Simulation summary

HgIn2ZrBr6 (No. 146) by r2SCAN+rVV10 => average Bader volume per Hg atom 46.8 Å³, average Bader volume per In atom 29.9 Å³, average Bader volume per Zr atom 12.8 Å³, average Bader volume per Br atom 38.4 Å³
La4PdPtI2 (No. 10) by r2SCAN+rVV10 => NN La–Pt separation 2.91 Å, NN La–Pd separation 2.94 Å, NN La–I separation 3.52 Å
LiAgAt2 (No. 156) by r2SCAN + SOC => spin-splitting energy ΔE (VB) 1 meV, spin splitting of the conduction band 13 meV, spin-splitting strength α in the conduction band 0.63 eV Å
GaMo3Te3 (No. 176) by r2SCAN+rVV10 => average Bader volume per Ga atom 22.8 Å³, average Bader volume per Mo atom 15.2 Å³, average Bader volume per Te atom 33.3 Å³
iron phosphate (FePO4) (No. 186) by r2SCAN+U => volume per atom 20 Å^3/atom [experimental value: FePO4 (P3121): volume = 13.66 Å³/atom (293 K, diffraction)]
niobium indium carbide (Nb2InC) (No. 160) by DFT (r2SCAN) => Re(ε) at 633 nm 6.2, ε″(633 nm) 18
Sc4MgC2S (No. 187) by DFT (r2SCAN) => Sc-3d N(EF) per eV per Sc atom 0.41, C-2p N(EF) per eV per C atom 0.041, S-3p N(EF) per eV per S atom 0.019
MoNi4Pt3 (No. 139) by DFT (r2SCAN) => magnitude of the Ni quadrupole coupling constant 4.21 MHz, highest Ni NQR frequency 2.17 MHz
Fe3RhIr2 (No. 65) by DFT (r2SCAN) => volume per atom 13 Å^3/atom
SrPtAuIn2 (No. 129) by DFT (r2SCAN) => optical reflectivity R at 450 nm 60 %, optical reflectivity R at 550 nm 71 %, optical reflectivity R at 633 nm 69 %, optical reflectivity R at 650 nm 69 %
ZnNiTe (R3m) by r2SCAN+rVV10 => ρλ along the worst axis 83.3 ×10⁻¹⁶ Ω m²
Hf6MnP2 (No. 189) by DFT (r2SCAN) => plasma frequency ωp 2.30 eV, root-mean-square Fermi velocity 2.72 ×10⁵ m/s, product of resistivity and mean free path 26.5 ×10⁻¹⁶ Ω m², minimum plasma frequency 1.51 eV, highest plasma frequency ωp in any direction 3.37 eV, ρλ product along the best axis 12.5 ×10⁻¹⁶ Ω m²
BaCuO2 (P63/mmc) by DFT (r2SCAN) => bulk modulus B0 53 GPa [experimental value: BaCuO2 (Im-3m): bulk modulus = 114 GPa]
NaCu2TaSe4 (No. 111) by r2SCAN+rVV10 => volume per atom 28 Å^3/atom
CsNiRuBr6 (No. 149) by r2SCAN+U+rVV10 shifted to the HSE06 gap => calculated offset of the absorption onset above the band gap 0.11 eV, direct optical absorption onset E_onset at 10 μm⁻¹ 3.39 eV, α_dir(589 nm) 2.0 per μm, ideal solar cell efficiency for a 0.5 μm thick absorber with direct absorption only 14.1 %
HfTi2NiPd3As4 (No. 6) by DFT (r2SCAN) => plasma frequency ωp 0.96 eV, root-mean-square Fermi velocity 2.19 ×10⁵ m/s, product of resistivity and mean free path 127 ×10⁻¹⁶ Ω m², minimum plasma frequency 0.73 eV, highest plasma frequency ωp in any direction 1.12 eV, ρλ product along the best axis 93.2 ×10⁻¹⁶ Ω m²